Calculated properties

At the PBE+U level, Zn3Ni4MnO8 (space group C2/m) shows a lattice constant a of 10.53 Å, a lattice constant b of 6.080 Å, a lattice constant c of 6.080 Å and a β of the conventional cell of 125.3 °. According to GGA-PBEsol, Zn3As2S2Cl8 (space group C2/m) has a lattice constant a of 12.08 Å, a lattice constant b of 7.184 Å, a lattice constant c of 9.502 Å, a density of 2.852 g/cm³, a mean distance to the nearest neighbour of 2.335 Å and a β of the conventional cell of 101.7 °. At the GGA-PBEsol level, ordered Cd0.5Hg0.5S0.5Se0.5 (space group P3m1) shows a lattice constant a of 4.238 Å, a lattice constant c of 6.912 Å, a density of 6.551 g/cm³, a mean distance to the nearest neighbour of 2.563 Å, a shortest distance from Cd to its first shell of neighbours of 2.533 Å and a longest distance from Cd to its first shell of neighbours of 2.618 Å. According to GGA-PBE, ordered Sn0.25Si0.75O2 (space group Immm) has a lattice constant a of 5.688 Å, a lattice constant b of 6.116 Å, a lattice constant c of 6.329 Å, a density of 4.992 g/cm³, a mean distance to the nearest neighbour of 1.813 Å and a shortest distance from O to its first shell of neighbours of 1.768 Å. At the GGA-PBE level, YScMgO4 (space group Aem2) (6 GPa) shows a lattice constant a of 5.422 Å, a lattice constant b of 5.345 Å, a lattice constant c of 11.19 Å, a density of 4.549 g/cm³, a mean distance to the nearest neighbour of 1.990 Å and a shortest distance from O to its first shell of neighbours of 1.959 Å. At the PBE+D3(BJ) level, ordered Mo0.75W0.25S2 (space group Imm2) ((010)-plane biaxial strain: +1%) shows a lattice constant a of 3.181 Å, a lattice constant b of 24.09 Å, a lattice constant c of 5.510 Å, a density of 5.727 g/cm³, a mean distance to the nearest neighbour of 2.407 Å and a shortest distance from Mo to its first shell of neighbours of 2.406 Å. At the r²SCAN level, SnSi5Ge6 (space group P3m1) ((0001)-plane biaxial strain: +3%) shows a lattice constant a of 4.091 Å, a lattice constant c of 19.61 Å, a density of 4.061 g/cm³, a mean distance to the nearest neighbour of 2.444 Å, a shortest distance from Sn to its first shell of neighbours of 2.577 Å and a longest distance from Sn to its first shell of neighbours of 2.651 Å. Measurements on CoMnGe (P63/mmc) find a = 4.087, c = 5.316 Å (hexagonal Ni2In-type, X-ray diffraction). At the GGA-PBEsol level, CoMnGe (space group P6_3/mmc) shows a lattice constant a of 4.030 Å, a lattice constant c of 5.032 Å, a density of 8.753 g/cm³ and a mean distance to the nearest neighbour of 2.390 Å. In the lab, unstrained ZnCO3 (smithsonite, R-3c) shows a = 4.653 Å and a density of 4.4 g/cm³. At the GGA-PBEsol level, smithsonite (ZnCO3) (space group R-3c) (+2.25% biaxial strain in the (0001) plane) shows a lattice constant a of 4.770 Å, a lattice constant c of 14.55 Å, a density of 4.358 g/cm³, a mean distance to the nearest neighbour of 1.464 Å, a shortest distance from Zn to its first shell of neighbours of 2.133 Å and a longest distance from Zn to its first shell of neighbours of 2.133 Å. At the rev-vdW-DF2 level, NiGa2S4 (space group C2/m) (+1% uniaxial strain along [010]) shows a lattice constant a of 6.255 Å, a lattice constant b of 3.650 Å, a lattice constant c of 11.99 Å, a density of 3.961 g/cm³, a mean distance to the nearest neighbour of 2.284 Å and a shortest distance from S to its first shell of neighbours of 2.234 Å. According to PBE+D3(BJ), SnPtSe4 (space group C2/m) (+2.4% biaxial strain in the (100) plane) has a lattice constant a of 12.42 Å, a lattice constant b of 3.902 Å, a lattice constant c of 6.736 Å, a density of 7.610 g/cm³, a mean distance to the nearest neighbour of 2.578 Å and a shortest distance from Se to its first shell of neighbours of 2.527 Å. In experiments on unstrained AlNb2C (P63/mmc), a = 3.107, c = 13.888 Å (X-ray diffraction) and the density is 6.44 g/cm³ (ceramic). According to GGA-PBE, AlNb2C MAX phase ((0001)-plane biaxial strain: -0.75%) has a lattice constant a of 3.093 Å, a lattice constant c of 14.01 Å, a density of 6.433 g/cm³, a mean distance to the nearest neighbour of 2.354 Å, a shortest distance from Nb to its first shell of neighbours of 2.180 Å and a longest distance from Nb to its first shell of neighbours of 2.180 Å. According to GGA-PBEsol, OsSr2NaS6 (space group Fm-3m) has a lattice constant a of 9.590 Å, a density of 4.374 g/cm³ and a mean distance to the nearest neighbour of 2.540 Å. According to GGA-PBEsol, Sn2Si3C2Ge3 (space group R3m) (+2.4% biaxial strain in the (0001) plane) has a lattice constant a of 3.830 Å, a lattice constant c of 46.61 Å, a density of 4.741 g/cm³, a mean distance to the nearest neighbour of 2.219 Å, a shortest distance from Sn to its first shell of neighbours of 2.176 Å and a longest distance from Sn to its first shell of neighbours of 2.313 Å. At the PBE+D3(BJ) level, Hf2ZrS6 (space group P-3m1) shows a lattice constant a of 3.611 Å, a lattice constant c of 17.23 Å, a density of 5.470 g/cm³, a mean distance to the nearest neighbour of 2.543 Å, a shortest distance from Hf to its first shell of neighbours of 2.538 Å and a longest distance from Hf to its first shell of neighbours of 2.538 Å. Measurements on Bi2O2Se (I4/mmm) find a = 3.88, c = 12.16 Å (tetragonal layered). According to GGA-PBEsol, Bi2O2Se (space group I4/mmm) has a lattice constant a of 3.871 Å, a lattice constant c of 12.14 Å, a density of 9.656 g/cm³ and a mean distance to the nearest neighbour of 2.502 Å. According to GGA-PBE, ordered Mg0.5Zn0.5O (space group R-3m) has a lattice constant a of 3.037 Å, a lattice constant c of 29.73 Å, a density of 5.105 g/cm³, a mean distance to the nearest neighbour of 2.137 Å, a shortest distance from Zn to its first shell of neighbours of 2.161 Å and a longest distance from Zn to its first shell of neighbours of 2.170 Å. At the GGA-PBE level, AlIn5N3As3 (space group Cm) shows a lattice constant a of 14.75 Å, a lattice constant b of 3.914 Å, a lattice constant c of 8.900 Å, a density of 5.802 g/cm³, a mean distance to the nearest neighbour of 2.231 Å and a β of the conventional cell of 104.7 °. According to GGA-PBEsol, NiCuSeTe (space group R3m) (4 GPa) has a lattice constant a of 3.614 Å, a lattice constant c of 17.49 Å, a density of 8.279 g/cm³, a mean distance to the nearest neighbour of 2.484 Å, a shortest distance from Se to its first shell of neighbours of 2.436 Å and a longest distance from Se to its first shell of neighbours of 2.507 Å. In the lab, unstrained MnLiO2 (orthorhombic, Pmmn) shows a density of 4.2 g/cm³. According to GGA-PBE, MnLiO2 (space group P-1) ((001)-plane biaxial strain: -1.5%) has a lattice constant a of 2.756 Å, a lattice constant b of 3.057 Å, a lattice constant c of 5.099 Å, a density of 4.215 g/cm³, a mean distance to the nearest neighbour of 1.949 Å and a shortest distance from Li to its first shell of neighbours of 2.072 Å. At the GGA-PBE level, SnSi2Ge3 (space group Imm2) ((001)-plane biaxial strain: -1.2%) shows a lattice constant a of 4.046 Å, a lattice constant b of 12.14 Å, a lattice constant c of 5.861 Å, a density of 4.532 g/cm³, a mean distance to the nearest neighbour of 2.451 Å and a shortest distance from Sn to its first shell of neighbours of 2.617 Å. According to GGA-PBE, ordered YSc0.5In0.5N2 (space group C2/m) has a lattice constant a of 11.04 Å, a lattice constant b of 3.382 Å, a lattice constant c of 5.871 Å, a density of 6.048 g/cm³, a mean distance to the nearest neighbour of 2.345 Å and a β of the conventional cell of 99.77 °. According to GGA-PBE, TaNbO5 (space group I4mm) has a lattice constant a of 5.280 Å, a lattice constant c of 9.637 Å, a density of 4.374 g/cm³ and a mean distance to the nearest neighbour of 1.916 Å. In experiments on unstrained SnSSe (CdI2 type (C6), P-3m1), a = 3.716 Å. According to PBE+D3(BJ), SnSSe (space group P-3m1) (+1.5% biaxial strain in the (0001) plane) has a lattice constant a of 3.811 Å, a lattice constant c of 11.62 Å, a density of 5.221 g/cm³, a mean distance to the nearest neighbour of 2.658 Å, a shortest distance from S to its first shell of neighbours of 2.627 Å and a longest distance from S to its first shell of neighbours of 2.627 Å. Measurements on TiPbO3 (cubic, Pm-3m) at ambient pressure find a = 3.97 Å. Measurements on TiPbO3 (macedonite, tetragonal, P4mm) at ambient pressure find a density of 7.82 g/cm³ (natural mineral). At the r²SCAN level, cubic TiPbO3 (space group Pm-3m) (8 GPa) shows a lattice constant a of 3.890 Å, a density of 8.551 g/cm³, a mean distance to the nearest neighbour of 2.106 Å and a mean distance from the Pb site to its 12 nearest neighbours of 2.750 Å. According to GGA-PBE, LuFe10Si2 (space group Immm) has a lattice constant a of 4.734 Å, a lattice constant b of 8.236 Å and a lattice constant c of 8.296 Å. According to GGA-PBE, ordered LiTa0.5Nb0.5Se3 (space group P4/m) (6 GPa) has a lattice constant a of 6.590 Å, a lattice constant c of 4.953 Å, a density of 5.880 g/cm³, a mean distance to the nearest neighbour of 2.563 Å and a mean distance from the Se site to its 2 nearest neighbours of 2.507 Å. According to GGA-PBE, NiPdPtFe (space group Pmmm) ((001)-plane biaxial strain: +3%) has a lattice constant a of 3.783 Å, a lattice constant b of 3.959 Å, a lattice constant c of 3.734 Å, a density of 12.35 g/cm³, a mean distance to the nearest neighbour of 2.658 Å and a shortest distance from Pd to its first shell of neighbours of 2.658 Å. Experimentally, unstrained NaF (Fm-3m) has a = 4.62 Å (298 K). Experimentally, unstrained NaF (villiaumite, cubic, Fm-3m) has a density of 2.79 g/cm³. According to GGA-PBEsol, rock-salt NaF (space group Fm-3m) ((111)-plane biaxial strain: +1.5%) has a lattice constant a of 4.658 Å, a density of 2.761 g/cm³, a mean distance to the nearest neighbour of 2.329 Å, a shortest distance from Na to its first shell of neighbours of 2.329 Å, a longest distance from Na to its first shell of neighbours of 2.329 Å and a strain normal to the (111) plane of -1.085 %. Experimentally, NiY6I10 (P-1) has a = 7.57 Å (single crystal, 293 K, single-crystal X-ray diffraction, on the paper's own axes). According to GGA-PBEsol, NiY6I10 (space group P-1) (under uniaxial strain of +1.5% in the [001] direction) has a lattice constant a of 7.480 Å, a lattice constant b of 9.407 Å, a lattice constant c of 9.579 Å, a density of 5.085 g/cm³, a mean distance to the nearest neighbour of 2.892 Å and a shortest distance from Y to its first shell of neighbours of 2.632 Å. At the r²SCAN level, NbTiSr2O6 (space group P4/mmm) (under uniaxial strain of +1.6% in the [110] direction) shows a lattice constant a of 4.002 Å, a lattice constant c of 7.933 Å, a density of 5.386 g/cm³, a mean distance to the nearest neighbour of 2.139 Å, a shortest distance from Sr to its first shell of neighbours of 2.736 Å and a longest distance from Sr to its first shell of neighbours of 2.901 Å. At the GGA-PBEsol level, NiCoFe2 (space group P4/mmm) shows a lattice constant a of 3.564 Å, a lattice constant c of 3.397 Å, a density of 8.823 g/cm³ and a mean distance to the nearest neighbour of 2.462 Å.